Within LDA, monoclinic C7H7NO2Se4 (No. 14) is found to have a theoretical bandgap of 1.2 eV.
rhombohedral Li3TeS3F (No. 160) was studied in SevenNet-l3i5 (machine-learned potential), where its E_f equals -1.2 eV per atom.
FeHf2Ga2 (P4/mbm) was studied in PBEsol, where its DOS near EF (about ±0.2 eV) equals 0.600 states/eV per atom, its spin polarisation of the electronic states near the Fermi level equals -15.63 % and its maximum local spin moment equals 1.622 Bohr magnetons.
Within SevenNet-0 (machine-learned potential), orthorhombic Cu4FeRu (No. 47) is found to have a lowest zone-center optical phonon frequency (negative if imaginary) of 12.18 1/cm.
Within PBEsol, tetragonal InHg2LiSe2S2 (No. 81) (+2% biaxial strain in the (001) plane, other dimensions held) is found to have a theoretical bandgap of 0.6 eV.
chromium gallium carbide MAX phase (No. 194) was studied in r²SCAN, where its spectral reflectance at 589 nm equals 48.14 %, its refractive index n (λ = 589 nm) equals 4.006, its 589 nm extinction coefficient equals 2.416, its refractive index n (λ = 193 nm) equals 1.798 and its 193 nm extinction coefficient equals 3.381.
monoclinic CoI3 (No. 12) was studied in rev-vdW-DF2 (remark: doubtful), where its effective mass of electrons equals 1.11 mₑ.
Within SevenNet-0 (machine-learned potential), tetragonal Pd2PtSc (No. 123) is found to have a modulus of rigidity (Hill average) of 42.54 GPa, a VRH-averaged elastic modulus E of 116.4 GPa, an elastic stiffness coefficient c11 of 190.3 GPa, an elastic stiffness coefficient c12 of 129.0 GPa, an elastic stiffness coefficient c13 of 120.4 GPa and an elastic stiffness coefficient c33 of 207.0 GPa.
Within r²SCAN, cubic ordered Hf0.5Zr0.5Co2 (No. 216) is found to have an E_f of -0.2 eV per atom.
Within evGW@r2SCAN, Pb2HgSnS4 (R-3m) is found to have a theoretical Eg (direct) of 0.644 eV.
Within r²SCAN, tetragonal Ga2Co5Fe (No. 139) (-1% uniaxial strain along [100]) is found to have a DOS near EF (about ±0.2 eV) of 0.519 states/eV per atom, a spin polarisation of the electronic states near the Fermi level of -39.00 % and a maximum local spin moment of 3.007 Bohr magnetons.
Within PBEsol, Pd3Al (P63/mmc) is found to have a compression modulus of 190 GPa.
Within HSE12s, monoclinic C7H3F2As (No. 11) (at 2 GPa) (remark: doubtful) is found to have a hole effective mass mh* harmonically averaged over directions of 2.102 mₑ.
monoclinic ordered CaAl1.5Ga2.5 (No. 6) was studied in HSE06 (remark: doubtful: it includes the strain energy of another functional's geometry), where its relative energy E_rel (reference: C222 ordering) equals 22.95 meV/atom.
Within r2SCAN+rVV10, rhombohedral In3AlCd2O8 (No. 166) is found to have an E_f of -2.0 eV per atom.
Within MACE-MPA-0 (machine-learned potential), orthorhombic Al4Pt2NiRh (No. 44) (-1.6% uniaxial strain along [010]) (remark: doubtful: it relaxed to a cell whose proportions differ from the given one's by over 8%) is found to have a volume per atom of 14 Å^3/atom.
rhombohedral Al4Ni2RhIr (No. 166) was studied in MS-PBEl, where its volume per atom equals 13 Å^3/atom.
cubic InCoMn2 (No. 216) was studied in LDA (VWN) (remark: doubtful), where its DOS near EF (about ±0.2 eV) equals 0.525 states/eV per atom, its mean Fermi velocity ⟨vF⟩ equals 1.714 10⁵ m/s, its spin polarisation of the electronic states near the Fermi level equals 28.25 % and its maximum local spin moment equals 2.923 Bohr magnetons.
monoclinic SrO6Br2 (No. 15) was studied in PBEsol (remark: without LO-TO splitting), where its highest phonon wavenumber at q = 0 (without LO–TO splitting) equals 802 1/cm.
Zr6GaN (R-3) was studied in MACE-MPA-0 (machine-learned potential), where its modulus of rigidity (Hill average) equals 30.60 GPa, its VRH-averaged elastic modulus E equals 83.97 GPa, its elastic stiffness coefficient c11 equals 158.7 GPa, its elastic stiffness coefficient c12 equals 85.11 GPa, its elastic stiffness coefficient c13 equals 74.18 GPa and its elastic stiffness coefficient c33 equals 202.4 GPa.
rhombohedral CS14 (No. 166) (at 1.5 GPa) was studied in rVV10, where its lowest zone-center optical phonon frequency (negative if imaginary) equals 37.25 1/cm.
tetragonal AuRu2Y3 (No. 123) was studied in HSEsol, where its volume per atom equals 20 Å^3/atom.
rhombohedral CrZr4N5 (No. 166) was studied in SOGGA, where its magnetic moment equals 0.2 μB/atom.
tetragonal InFe2Si (No. 123) (spins alternating (100) planes) was studied in PBEsol, where its DOS near EF (about ±0.4 eV) equals 1.087 states/eV per atom, its maximum local spin moment equals 0.575 Bohr magnetons and its E − EFM (reference started ferromagnetic) equals 10.03 meV per Fe atom.
A sheet of CdSn5O6 was studied in PBEsol (remark: doubtful), where its ionization energy equals 4.9 eV.
hexagonal InPtU (No. 189) (+1.5% biaxial strain in the (10-10) plane) was studied in PBEsol, where its DOS near EF (about ±0.2 eV) equals 2.165 states/eV per atom, its spin polarisation of the electronic states near the Fermi level equals 78.64 %, its maximum local spin moment equals 1.956 Bohr magnetons, its strain energy Es equals 5.060 meV/atom and its mean in-plane stress (negative in compression) equals 2.451 GPa.
Within GFN1-xTB (tight binding), Mo2TiPtSe8 (P2/m) (at 2 GPa) (remark: doubtful: it relaxed to a cell whose proportions differ from the given one's by over 8%) is found to have a DOS near EF (about ±0.4 eV) of 1.106 states/eV per atom.
tetragonal CoLaGe (No. 129) (spins ferromagnetic) was studied in PBEsol, where its volume per atom equals 20 Å^3/atom. In the lab, CoLaGe (P4/nmm) shows a volume of 20.60 Å³/atom (diffraction).
Within PBEsol, Ca2Ta2O7 (P21) is found to have a volume per atom of 13 Å^3/atom. As measured, Ca2Ta2O7 (Fd-3m) has a volume of 12.67 Å³/atom (diffraction).
Within HSE06, Ta4AlSn (I422) is found to have a DOS near EF (about ±0.2 eV) of 0.488 states/eV per atom, a modulus of rigidity (Hill average) of 85.38 GPa, a VRH-averaged elastic modulus E of 222.7 GPa, an elastic stiffness coefficient c11 of 263.9 GPa, an elastic stiffness coefficient c12 of 189.8 GPa and an elastic stiffness coefficient c13 of 123.2 GPa.
Within PBEsol, BeHg3S2Se2 (R3m) is found to have a lowest zone-center optical phonon frequency (negative if imaginary) of 17.61 1/cm.
orthorhombic SbPOCl8 (No. 62) was studied in PET-OMat-S+D3(BJ) (machine-learned potential), where its volume per atom equals 27 Å^3/atom. As measured, it has a volume of 26.86 Å³/atom (diffraction).